Calculations on delafossite AgInO2 (R-3m) (on the r2SCAN structure) with TASK yield a calculated E$_{g}$ (direct) of 2.23 eV. Measurements on it find a smallest direct gap of 3.0 eV (3-layer polytype, powder, diffuse reflectance).
Calculations on delta-yttrium(II) hydride (Fm-3m) with revPBE yield a volume of 12.0 Å3/atom. Measurements on YH2 (Fm-3m) find a volume of 12.02 Å³/atom (diffraction).
Calculations on chlorargyrite (silver(I) chloride) with rev-vdW-DF2 yield an effective isotropic shear modulus μ of 7.99 GPa, an aggregate Young's modulus of 22.8 GPa, a ν$_{iso}$ of 0.424, an elastic stiffness constant C$_{11}$ of 70.4 GPa, an elastic stiffness constant C$_{12}$ of 39.7 GPa and an elastic stiffness constant C$_{13}$ of 39.7 GPa. Experimentally, AgCl (Fm-3m) has a shear modulus of 8.1 GPa (rocksalt), a Young's modulus of 19.99 GPa (single crystal), a Poisson's ratio of 0.414 (isotropic average of measured elastic constants), a C11 of 58.6 GPa (295 K) and a C12 of 35.8 GPa (295 K).
Calculations on rock salt thorium(IV) carbide with vdW-DF2 yield a formation energy per atom of -0.40 eV per atom. Experiment gives it a formation enthalpy of -125.6 kJ/mol (298 K).